NbCr2MoN4 in Pmm2; GGA-PBEsol (remark: doubtful: the average over energy may be far from the value at the Fermi level itself, and can even change the other way); DOS near E_F (about ±0.2 eV): 0.488 states/eV per atom
niobium arsenide in I41md, -2.4% (001) biaxial strain; CHGNet 0.3.0 (machine-learned potential) (remark: without LO-TO splitting); ω_max(Γ): 185 1/cm [observed: NbAs (I41md): highest zone-centre phonon 268 cm⁻¹ (at room temperature, by Raman spectroscopy, on a single crystal)]
Ni2Cu3 in C2/m, +1% (001) biaxial strain; GGA-PBE; energy relative to the unstrained structure: 1.447 meV atom⁻¹; half-trace of the in-plane stress tensor (compression negative): 2.180 GPa
LiMn2S4 in Fd-3m; AM05 (remark: doubtful); DOS near E_F (about ±0.4 eV): 0.467 states/eV per atom; spin polarization near the Fermi level: -83.05 %
bismuth tantalate in I41/amd, -1% uniaxial deformation along [001]; GGA-PBEsol; calculated E_g^dir: 3.302 eV [observed: unstrained BiTaO4 (P-1): band gap 3.06 eV (powder, UV-vis diffuse reflectance)]
PbSnI6 in R3, +2.25% shear strain between [1-100] and [0001]; PBE0@PBE; calculated E_g: 1.81 eV
PbZn4SeTe4 in R3m; r2SCAN meta-GGA; hole conductivity effective mass (directional harmonic mean): 0.345 m0
GePbCSn in P3m1, -1.5% (0001) biaxial strain; PET-OMat-S (machine-learned potential); energy relative to the unstrained structure: 3.996 meV atom⁻¹; half-trace of the in-plane stress tensor (compression negative): -1.743 GPa
cubic perovskite calcium hafnate in Pm-3m; PW91; calculated E_g^dir: 3.999 eV
InGaAl2Se6 in R3; GGA-PBE; formation energy per atom: -0.59 eV atom⁻¹
InGa4AlN6 in Cm; GFN1-xTB (tight binding) (remark: without LO-TO splitting); ω_max(Γ): 503 1/cm
AuLi in Pm-3m, at the lattice parameters of PdLi; GGA-PBEsol; DOS near E_F (about ±0.2 eV): 0.269 states/eV per atom
Sr2AlNbO6 in P4/mmm; HSE06@PBE; calculated E_g: 2.49 eV
HMnO2 in P21/c; DFT-LDA; lattice parameter along the a axis: 5.037 Å; lattice parameter b: 4.724 Å; lattice parameter c: 5.038 Å; theoretical density: 5.332 g cm⁻³; average nearest-neighbour interatomic distance: 1.370 Å; lattice angle β of the conventional cell: 113.9 ° [observed: HMnO2 (phase not stated): density 4.14 g/cm³]
B2 RuGa; GGA-PBE; DOS near E_F (about ±0.2 eV): 0.917 states/eV per atom; average electron speed at the Fermi level: 4.716 10⁵ m/s
Cd3Sn2MgS6 in P4mm; rVV10; cell volume per atom: 25.7 Å^3/atom
Sn3As5 in R3m, 1 GPa; PBE+D3 (remark: doubtful); DOS near E_F (about ±0.2 eV): 0.295 states/eV per atom
Sn2OF2 in C2/m, +0.8% biaxial strain in the (100) plane; rev-vdW-DF2 (remark: doubtful: the cell may not be fully relaxed); lattice parameter along the a axis: 9.158 Å; theoretical density: 5.132 g cm⁻³; average nearest-neighbour interatomic distance: 2.136 Å; minimum first-shell distance around O: 2.080 Å; longest O–neighbour distance in the first coordination sphere: 2.128 Å; (100) out-of-plane strain: -0.587 % [observed: Sn2OF2 (C2/m): a = 9.296, b = 8.076, c = 5.074 Å (diffraction structure determination, on the paper's own axes); unstrained Sn2OF2 (C2/m): density 5.11 g/cm³ (single crystal, measured density)]
Al2AsSb in R3m, +1.5% (0001) biaxial strain; GW (G₀W₀@PBE) (remark: doubtful: the k-mesh, or the interpolation on it, may be too coarse); calculated E_g^dir: 1.021 eV
HgZnSSe in R3m, -3.6% uniaxial deformation along [0001]; GGA-PBEsol; energy relative to the unstrained structure: 7.999 meV atom⁻¹; uniaxial tensile stress (negative in compression): -2.834 GPa
TiTaAl6 in P4/mmm, -0.5% biaxial strain in the (001) plane; GGA-PBE; (001) out-of-plane strain: 0.198 %
Sn2GeSi in P-4m2, -1.5% (001) biaxial strain; DFT-LDA (remark: doubtful: the k-mesh, or the interpolation on it, may be too coarse; without LO-TO splitting); ω_max(Γ): 342 1/cm
ZnGaAlO4 in Imma, +1.5% (100) biaxial strain; r2SCAN meta-GGA; energy relative to the unstrained structure: 5.570 meV atom⁻¹; half-trace of the in-plane stress tensor (compression negative): 6.028 GPa
NiHfO3 in R3c; HSE06 hybrid DFT; calculated E_g^dir: 5.222 eV; largest local spin magnetic moment μ_spin: 1.689 μB
TaTiSiGe in Pmm2, at the lattice parameters of ZrTiSiGe; RPBE; DOS near E_F (about ±0.2 eV): 0.536 states/eV per atom
Pb6HgZnSe8 in P2/m, +2.4% (001) biaxial strain; GGA-PBE; lattice parameter along the a axis: 7.794 Å; lattice parameter b: 4.535 Å; lattice parameter c: 14.20 Å; theoretical density: 7.291 g cm⁻³; average nearest-neighbour interatomic distance: 2.766 Å; minimum first-shell distance around Hg: 2.518 Å
proustite silver thioarsenite, -1.5% uniaxial deformation along [0001]; GGA-PBEsol; mean transverse strain ε_trans: 0.512 %
bismuth chloride in Pm-3m, -2% (001) biaxial strain; PET-MAD-S 1.6 (machine-learned potential); energy relative to the unstrained structure: 9.917 meV atom⁻¹; half-trace of the in-plane stress tensor (compression negative): -2.141 GPa
Zn6S2Se3Te in Cm; PBE+D3(BJ); calculated E_g^dir: 1.216 eV
Al3P2As in P3m1, -2.4% (0001) biaxial strain; PW91; cell volume per atom: 20.9 Å^3/atom
Hf2Zr3N5 in I4/mmm; GGA-PBEsol; DOS near E_F (about ±0.2 eV): 0.320 states/eV per atom
WMoTe4, isolated sheet; HSEsol; calculated E_g^dir: 1.526 eV